According to r2SCAN+D3(BJ), Te substituting for S in Se2S in C2 (1 in 18) has a unit cell dimension a of 7.384 Å, a lattice parameter b of 4.504 Å, a lattice constant c of 4.826 Å, an average distance from the dopant site to its 2 nearest neighbors of 2.557 Å and a change in cell volume per atom of 1.174 %. According to r2SCAN, Ag2HgGeS4 in Cm, monoclinic has a unit cell dimension a of 24.69 Å, a lattice parameter b of 7.964 Å and a lattice constant c of 7.964 Å. According to r2SCAN, a Cu-on-Pt substitution (CuPt) in YPtPdIn in F-43m, cubic (1 in 8) has a unit cell dimension a of 6.748 Å, an average distance from the dopant site to its 8 nearest neighbors of 2.909 Å and a change in cell volume per atom of -0.246 %. At the PBEsol level, EuCo2P2 in I4/mmm, tetragonal shows a unit cell dimension a of 3.804 Å and a lattice constant c of 9.669 Å. In experiments on it, a = 3.76, c = 11.337 Å (ThCr2Si2-type tetragonal, 300 K, powder XRD).